Simulation summary

W2P3 in C2/m; EV93; DOS within ~0.2 eV of EF 0.326 states/eV per atom
Pt5AgSi in P4/mmm, V_Pt^× defect (11-fold site), 28 atoms per supercell; TM; DOS within ~0.4 eV of EF 0.715 states/eV per atom
Ag2TiTe3 in Cmc2_1; HSE; unit-cell parameter a 13.15 Å; b 7.705 Å; cell parameter along the c axis 7.524 Å; D_calc 5.630 g/cm³; mean distance to the closest neighbouring atom 2.653 Å; mean interatomic distance between titanium and its 4 nearest neighbouring atoms 2.618 Å
NaCoNi2O6 in C2/m; LDA+U (remark: doubtful); directional harmonic mean hole mass ⟨1/mh*⟩⁻¹ 2.371 mₑ
MgCu6Al in P-6m2, Al_Cu^× defect (site 1 of 2), pure-element reservoirs, 24-atom supercell; HSE (remark: doubtful: it includes the strain energy of another functional's geometry); ΔEf 0.14 eV
RhPS in P213; HSE; formation enthalpy -0.97 eV atom⁻¹
Ni9Si2Sb in P4/mmm, V_Sb^× defect, pure-element reservoirs, 48-atom supercell; GGA-PBEsol; ΔEf 2.21 eV
Ti3Ni2Si4 in C2/m; HSE; DOS within ~0.2 eV of EF 0.316 states/eV per atom
Zr2Ge, (100)-oriented film, thickness t ≈ 8 Å; GGA-PBEsol; DOS within ~0.2 eV of EF 1.182 states/eV per atom
Ag2AlBO4 (100) in I-4, 9.6 Å thin film; LDA; electron affinity 4.87 eV
Ni2PtF8 (001) in C2/m, 12.5 Å thin film; GAM (remark: not the ground state); net spin moment 0.36 Bohr magnetons per atom
PbSnS2 (010) in C2/m, 6.2 Å thin film; HSE; computed Eg 0.77 eV; vs measured: bulk PbSnS2 (Pnma): optical gap = 1.05 eV
YbCuSb (11-20) in P6_3mc, 4.5 Å thin film; HSE (remark: 4f levels left out); computed Eg 1.25 eV
Cd4HgSe5 (11-20) in R3m, 4.3 Å thin film; r²SCAN; mean distance to the closest neighbouring atom 2.581 Å; slab thickness between the outermost nuclei 2.680 Å; min. internuclear distance 2.580 Å
ZrSe2 in P-6m2, 2D sheet, 5 monolayers; rev-vdW-DF2; E_vac − EF 5.77 eV; vs measured: ZrSe2 (P-3m1): work function = 5.22 eV (single crystal, (001) face, photoemission)
Y3Rh2AuIn3 in P-62m, Cd substituting for In, 5.56% Cd; r²SCAN; lattice volume change on a per-atom basis 0.040 %
Y6As5Bi in C2/m, neutral H interstitial, 36-atom cell; r²SCAN; DOS within ~0.4 eV of EF 0.129 states/eV per atom
RbZnInAs2 in C2/m; r²SCAN+D4+SOC (remark: doubtful: it includes the strain energy of another functional's geometry); formation enthalpy -0.45 eV atom⁻¹
keithconnite (Pd20Te7), Al_Pd defect (site 1 of 4), 1 of 20 replaced; GGA-PBEsol; DOS within ~0.4 eV of EF 0.416 states/eV per atom
V6CrOs3Ru2 in Immm; r²SCAN; D_calc 11.82 g/cm³; mean distance to the closest neighbouring atom 2.543 Å; unit-cell parameter a 4.204 Å; b 5.972 Å; cell parameter along the c axis 12.65 Å; mean interatomic distance between ruthenium and its 8 nearest neighbouring atoms 2.608 Å
SrHI in P4/nmm; HSE03+SOC; computed largest energy gap near the Fermi level 3.949 eV; computed occupied-unoccupied gap 3.949 eV
Ni3Ga2Al in P4/mmm, (110) surface, 4.0 Å film; r²SCAN+rVV10 (remark: doubtful); DOS within ~0.2 eV of EF 0.613 states/eV per atom
L21 TiFe2Al (110), 8.1 Å thin film; r²SCAN (remark: doubtful); DOS within ~0.2 eV of EF 0.622 states/eV per atom; degree of spin polarisation around EF -28.44 %; largest atomic spin magnetic moment 2.481 Bohr magnetons
BaGaAlTe4 (100) in P4/nbm, 16.8 Å thin film; HSE; computed Eg 2.07 eV
Sc6CuTe2 in P-62m; HSE; formation enthalpy -0.70 eV atom⁻¹
ScBiS2, (010)-oriented film, thickness ≈ 7 Å, indexed as {11-20} in the underlying hexagonal cell, Y substituted for the outermost Sc; r²SCAN; electron affinity 3.30 eV
LaCoN3 in C2/m, Fe_Co defect, with 8.33% iron; GGA-PBEsol; cell spin magnetic moment 1 Bohr magnetons; largest atomic spin magnetic moment 0.768 Bohr magnetons
Zn2Cr3AlSe8 in R-3m, Cu_i^× defect, 28 atoms per supercell; GGA-PBEsol (remark: doubtful: the moment doesn't fit the electron count, so bands are partly filled on this k-mesh); cell spin magnetic moment 17.76 Bohr magnetons; largest atomic spin magnetic moment 2.834 Bohr magnetons
pyrite LiO2 (001), 4.8 Å thin film; r²SCAN (remark: doubtful: the cells may be in different spin or electronic states, so their differences needn't come from the stated change); surface energy per unit area 0.07 J/m2
PtGeSb in P21/c; GGA-PBEsol; DOS within ~0.4 eV of EF 0.153 states/eV per atom
Al3PSb2 in Pm, V_Sb^× defect (site 2 of 4), pure-element reservoirs, 48-atom supercell; HSE (remark: doubtful: it includes the strain energy of another functional's geometry); ΔEf 3.75 eV
NbB2 in P-3m1, vanadium-on-Nb substitution, 1 of 18 replaced; GGA-PBEsol; substitution energy 0.26 eV